Computed values

Mg4Te3O (P-43m) was studied in hybrid DFT (HSE06), where its calculated bandgap equals 0.92 eV.
the magnesium mercury zinc selenide Mg2HgZn2Se5 (R3m) was studied in DFT (PBEsol) (remark: doubtful), where its direction-averaged optical dielectric constant equals 7.254, its orientation-averaged phonon thermal conductivity at 300 K equals 2.340 W/mK, its 300 K lattice thermal conductivity (LTC) transverse to the c axis equals 3.230 W/mK, its lattice thermal conductivity in the c direction at 300 K equals 0.561 W/mK, its orientation-averaged phonon thermal conductivity at 300 K for isotopically pure material equals 2.414 W/mK and its isotropically averaged refractive index n(λ → ∞) equals 2.693.
ScSb2Se4Br (C2/m) was studied in DFT (r2SCAN), where its average nearest-neighbor distance around Se (CN = 3) equals 2.704 Å.
Within PET-OMAD-S (machine-learned potential), chalcopyrite AgAlSe2 (I-42d) is found to have an atomic volume of 24.1 Å³ per atom. Experimentally, it has a volume of 23.83 Å³/atom (diffraction).
Within DFT (r2SCAN), In3AlAs2Sb2 (Pmm2) (+3% uniaxial strain along [010], other dimensions held) (remark: without LO-TO splitting) is found to have a maximum zone-center phonon frequency (no LO-TO splitting) of 313 cm⁻¹.
Au2In2BiSb (P-4m2) was studied in DFT (PBEsol) (remark: without LO-TO splitting), where its maximum zone-center phonon frequency (no LO-TO splitting) equals 133 cm⁻¹.
Within DFT (r2SCAN), Zr3Nb3N4 (R32) is found to have an electronic density of states near the Fermi level (within about 0.2 eV) of 0.491 states/eV per atom.
the magnesium zinc sulfide Mg2ZnS3 (P-3m1) was studied in DFT (PBEsol), where its atomic volume equals 16.8 Å³ per atom.
the calcium magnesium sulfide CaMg2S3 (P-3m1) was studied in PET-MAD-S 1.6 (machine-learned potential), where its stiffness matrix element C44 equals 51.37 GPa, its Poisson's ratio (Hill) equals 0.227, its longitudinal wave velocity of the polycrystalline aggregate equals 7.228 km s⁻¹, its transverse elastic wave velocity in the polycrystal equals 4.293 km s⁻¹ and its Debye temperature from elastic constants equals 527.0 K.
Within rSCAN, the thallium rubidium selenide TlRbSe (F-43m) is found to have a formation energy from the elements of -0.76 eV per atom.
Ca2Mg4SSe5 (P-1) was studied in DFT (r2SCAN), where its ε(0) equals 20.9.
Sr2CuZnN (P4/mmm) was studied in rev-vdW-DF2, where its calculated bandgap equals 0.00 eV.
the sodium lithium yttrium phosphide NaLi2YP2 (P-3m1) was studied in DFT (r2SCAN), where its lowest zone-centre optic mode frequency (negative when imaginary) equals 135.8 cm⁻¹, its direction-averaged optical dielectric constant equals 8.850 and its isotropically averaged refractive index n(λ → ∞) equals 2.975.
AgHg2BSe2S2 (Pmn2_1) was studied in DFT (r2SCAN), where its atomic volume equals 22.4 Å³ per atom.
the aluminum indium niobium oxide AlInNb2O8 (Cm) was studied in BEEF-vdW (remark: doubtful: it includes the strain energy of another functional's geometry), where its formation energy from the elements equals -2.53 eV per atom.
Ba2AlNbO6 (Fm-3m) was studied in DFT (PBEsol), where its birefringence n∥ − n⊥ relative to the optic axis equals 0.000.